Calculated properties

1. LaYO3 (P3m1), +0.75% uniaxial strain along [0001]: PBEsol electron band mass 0.97 m₀
2. CeOTe (F-43m): r2SCAN+D3(BJ) (remark: without LO-TO splitting) highest optical phonon frequency at Γ 188 cm-1
3. HgCd3S3Se (P3m1): Stillinger-Weber (force field) atomic volume 26 Å³ per atom
4. TaTiC2 (P4/mmm): PBEsol atomic volume 10 Å³ per atom
5. Mg4ZnO5 (I4/m), -1% biaxial strain in the (001) plane: PBEsol E_strain 2.099 meV atom⁻¹, average of the two in-plane principal stresses (tension taken as positive) -3.386 GPa
6. fcc Co: r2SCAN average DOS within approximately ±0.2 eV of the Fermi level 0.649 states/eV per atom, Fermi-surface average of vF 5.398 10⁵ m/s, DOS spin polarization near EF -60.69 %, largest on-site spin moment 1.909 Bohr magnetons [measured: Co (cubic close-packed (fcc), nanocrystalline, Fm-3m): ordered moment = 1.8 μB (film, 21.6 nm, for Co, 300 K, SQUID magnetometry)]
7. ordered Sn0.5Si0.5C (P-4m2): PBE ρ_calc 5.380 g/cm^3, average distance from each atom to its closest neighbor 1.997 Å, a 3.328 Å, lattice parameter c 4.760 Å, mean distance d_avg of the 4 nearest atoms from the Sn site 2.160 Å
8. Zr3Cu (Pm-3m): PBEsol formation enthalpy 0.0 eV per atom